DFT results

In the lab, Ba2GeO4 (orthorhombic, Pnma) shows a density of 5.71 g/cm³. According to r2SCAN+rVV10, orthorhombic Ba$_2$GeO$_4$ in Pna2$_1$, #33 has a theoretical density of 5.84 g/cm3, a decomposition energy ΔE$_d$ (compound minus competing phases) of -69 meV/atom and a cohesion energy of 5.63 eV per atom.
In the lab, RbNdSe2 (R-3m) shows a volume of 31.93 Å³/atom (153 K, diffraction). According to r2SCAN+rVV10, rhombohedral RbNdSe$_2$ in R$\bar{3}$m, #166 has a volume of 32.2 A^3/atom.
At the rev-vdW-DF2 level, monoclinic TiS$_3$ in P2$_1$/m, #11 shows a net spin moment of 0.00 μ_B/atom.
At the RPBE level, the (1 1 1) Cu surface (remark: relaxed again to a volume 9% larger than its try's) shows a RPBE adsorption energy of N of 1.63 eV.
At the DD-r2SCANH with spin-orbit coupling level, cubic In$_{26}$GaP$_{27}$ in F$\bar{4}$3m, #216 shows a calculated bandgap of 1.56 eV.
At the r2SCAN level, Cu2BeGeSe4 in I-4 shows a formation enthalpy of -0.46 eV per atom.
At the r2SCAN level, rhombohedral Fe$_3$Te$_4$ in R$\bar{3}$, #148 shows a maximum on-site magnetic moment of 2.68 μ_B, a magnetisation μ$_{0M}$ of 0.51 T, an absolute DOS spin polarization at E$_F$ of 43 % and an energetic preference for ferromagnetism over the lowest-lying alternative ordering of 5 meV per magnetic atom.
At the r2SCAN+rVV10 level, a neutral In vacancy in Nd2InTe in R-3m (In-rich) shows an energy of formation of 1.95 eV.
According to r2SCAN, tetragonal Ca$_2$MnPd$_7$P$_3$ in I$\bar{4}$m2, #119 (remark: the magnetic order is undecided) has a maximum on-site magnetic moment of 4.33 μ_B, a magnetisation μ$_{0M}$ of 0.00 T, an absolute DOS spin polarization at E$_F$ of 0.00 % and an energetic preference for ferromagnetism over the lowest-lying alternative ordering of -3 meV per magnetic atom.
According to r2SCAN+rVV10, the (01$\bar{1}$5) rhombohedral Sr$_4$Te$_3$ surface in R$\bar{3}$m, #166 has a surface energy of 0.46 J/m2.
At the r2SCAN level, hexagonal Ca$_2$Rh$_{12}$Sb$_7$ in P$\bar{6}$, #174 shows a G of 38 GPa and a Young's modulus E of 104 GPa.
At the derived from a search for surface states (r2SCAN) level, pyrochlore In$_2$Ge$_2$O$_7$ shows a semi-local surface gap normalised to the bulk value, E$_g$,surf/E$_g$,bulk of 84 %.